rhombohedral NiCo2Ge2 (R3m), +1.6% [11-20] uniaxial strain, lateral dimensions fixed / HSE / calculated band gap: 0.00 eV
rhombohedral MoTa4 (R-3m), +2.25% [11-20] uniaxial strain, lateral dimensions fixed / SevenNet-l3i5 (machine-learned potential) (remark: without LO-TO splitting) / top optical phonon: 162 cm⁻¹
rhombohedral bismuth triselenide (R-3m), under uniaxial strain of +2.4% in the [11-20] direction / DFT-LDA / volume: 27.5 Å³ per atom [measured: unstrained Bi2Se3 (R-3m): volume = 28.38 Å³/atom (diffraction)]
RbK4AuSb2 (R-3m) / r2SCAN+D3(BJ) (remark: doubtful: it includes the strain energy of another functional's geometry) / energy of formation: -0.61 eV per atom